crystal  space group  case  functional  remark  result  lab value
orthorhombic Nb3In  Cmmm  -  DFT (PBEsol)  -  density of states within about 0.2 eV of the Fermi level 0.985 states/eV per atom; mean Fermi velocity 4.282 10⁵ m/s; Drude plasma energy (mean over directions) 5.826 eV; resistivity times mean free path, ρλ (mean over directions) 7.894 10⁻¹⁶ Ω m²  -
orthorhombic AgPdSn  Imm2  -  DFT (PBEsol)  -  density 10.46 g/cm³; mean distance to the nearest neighbour 2.811 Å; lattice constant a 3.482 Å; lattice constant b 3.514 Å; lattice constant c 8.645 Å; mean distance from the Pd site to its 12 nearest neighbours 2.962 Å  -
tetragonal ordered Hf0.5Ti0.5SiS4  I-4m2  under uniaxial strain of -1.5% in the [100] direction  r2SCAN meta-GGA  -  volume 20 Å³/atom  -
orthorhombic ScZnRhO4  Imma  under biaxial strain of +1.5% in the (100) plane  DFT (PBEsol)  doubtful  mean electronic relative permittivity 6.226; long-wavelength refractive index (mean over directions) 2.495  -
rhombohedral MgTiN2  R-3m  under biaxial strain of +2% in the (0001) plane  HSE06 hybrid DFT  -  calculated band gap 1.4 eV  -
hexagonal Ta2ZrN3  P-62c  -  HISS+SOC  -  calculated band gap 0.0 eV  -
monoclinic ordered Sr2Cd0.5Hg0.5As2  Cm  under biaxial strain of -1% in the (001) plane  DFT (PBEsol)  -  energy relative to the unstrained cell 1.551 meV/atom; mean in-plane stress, positive in tension -0.899 GPa  -
Cd2InBiO6  R3  -  MS1  -  calculated band gap 0.4 eV  -
AuCu2Al  Pmmm  on the lattice of AuCu2Zn  HSE12s+SOC  doubtful: the k-mesh, or the interpolation on it, may be too coarse  density of states within about 0.2 eV of the Fermi level 0.229 states/eV per atom; mean Fermi velocity 11.21 10⁵ m/s  -
rhombohedral ordered Mg0.5Zn0.5Ga2O4  R3m  -  r2SCAN meta-GGA  -  calculated smallest direct gap 2.849 eV  Mg0.5Zn0.5Ga2O4 (alloy, spinel, Fd-3m): optical gap = 4.75 eV (single crystal, 298 K, direct, from α² extrapolation, optical absorption)
trigonal ordered Zn0.5Hg0.5Se  P3m1  -  HSE06 hybrid DFT  -  volume 26 Å³/atom  -
Mn3Pb  P4mm  -  DFT (PBEsol)  -  volume 15 Å³/atom  -
orthorhombic Cl  Cmce  -  rVV10  without LO-TO splitting  top optical phonon 435 cm-1  highest zone-centre phonon = 539 cm⁻¹ (Raman spectroscopy)
cubic ScCo4Zn  F-43m  -  DFT (PBEsol)  -  density of states within about 0.2 eV of the Fermi level 1.278 states/eV per atom; spin polarisation near the Fermi level -64.03 %; shear modulus (Hill average) 57.68 GPa; Young's modulus (Hill average) 154.7 GPa; elastic constant C11 216.8 GPa; elastic constant C12 134.1 GPa  -
tetragonal LaPdZnPb2  I-4m2  -  r2SCAN meta-GGA  -  density 9.709 g/cm³; mean distance to the nearest neighbour 2.892 Å; lattice constant a 4.580 Å; lattice constant c 11.82 Å; mean distance from the Pb site to its 5 nearest neighbours 2.772 Å  -
tetragonal ordered ZnS0.2Se0.8  I-4m2  -  HSE03  -  calculated band gap 2.4 eV  ZnS0.2Se0.8 (P63mc): band gap = 2.84 eV (nanostructure, UV-vis absorption edge)
FeCo2Ga  Fm-3m  -  HSE03  -  calculated band gap 0.0 eV  band gap = 0 eV (metallic, no gap)
MgScZr  P4/nmm  -  r2SCAN-L  -  volume 23 Å³/atom  -
orthorhombic HfW2Si6  C222  -  DFT (PBEsol)  without LO-TO splitting  top optical phonon 423 cm-1  -
tetragonal ordered Rb0.5K0.5NaSe0.25S0.75  I4mm  -  r2SCAN meta-GGA  -  static permittivity 8  -
triclinic ordered GaAlTe0.5S1.5Se  P1  -  r2SCAN meta-GGA  -  hole mass (harmonic mean over directions) 1.236 m_e; highest zone-centre vibration of the computed cell 486.5 cm⁻¹; energy of mixing from GaAlS2Se and GaAlTe2Se in the Cm structure 14.79 meV/atom  -
orthorhombic MgZnGeO4  Cmc21  -  r2SCAN meta-GGA  -  mean electronic relative permittivity 3.843; long-wavelength refractive index (mean over directions) 1.960  -
monoclinic Ti3S2O4  C2/m  -  HSE06+D3(BJ)  -  hole mass (harmonic mean over directions) 0.535 m_e  -
alpha-Ti  -  under biaxial strain of +1.5% in the (10-10) plane  DFT (PBEsol)  -  electron-phonon coupling constant λ 0.652; electrons' mean free path at 300 K 2.454 nm  unstrained Ti (P63/mmc): electron–phonon coupling constant = 0.38 (empirical, from tunnelling, Tc and specific heat)